DFT results

VInO₃ (R-3, no. 148) was studied in PBEsol+U, where its volume equals 22.0 Å³ per atom.

Ga₃PBi₂ (Imm2, no. 44) was studied in PET-OMAD-S (machine-learned potential), where its volume equals 27.1 Å³ per atom.

Within CHGNet 0.3.0 (machine-learned potential), 4H-metallic silver is found to have a volume of 18.0 Å³ per atom. As measured, it has a volume of 18.04 Å³/atom (diffraction).

Within r²SCAN, WTaSi₄ (P-1, no. 2) is found to have a volume of 13.9 Å³ per atom.

ZnCu₂ (I4/mmm, no. 139) was studied in PET-OMat-S (machine-learned potential), where its volume equals 12.6 Å³ per atom.

Within SevenNet-0 (machine-learned potential), Pb₂Sr₃Ba₃O₂ (P-4m2, no. 115) is found to have a volume of 31.6 Å³ per atom.

Within non-SCC DFTB (tight binding), SiC (P63/mmc) is found to have a volume of 11.5 Å³ per atom. Experiment gives SiC (R3m) a volume of 10.33 Å³/atom (diffraction).

tetragonal zirconium(IV) oxide was studied in MACE-MPA-0+D3(BJ) (machine-learned potential), where its volume equals 11.5 Å³ per atom. Measurements on it find a volume of 11.16 Å³/atom (diffraction).